Computed values

Within PBEsol, MoRh2Zn(1 1 0) surface (P4/mmm, tetragonal) (d_slab = 7.9 Å) is found to have an average DOS within approximately ±0.2 eV of the Fermi level of 0.759 states/eV per atom. Within r2SCAN, hexagonal WO3 (P6/mmm) is found to have a unit-cell edge length a of 7.382 Å and a lattice parameter c of 3.797 Å. Experimentally, it has a = 7.298, c = 3.899 Å (diffraction). The (110) surface of CsBH4 (F-43m) (12.8 Å film) was studied in HSE06, where its calculated VBM–CBM gap equals 6.18 eV. Sc3NiAl5 (P31m) was studied in AM05, where its average DOS within approximately ±0.4 eV of the Fermi level equals 0.393 states/eV per atom.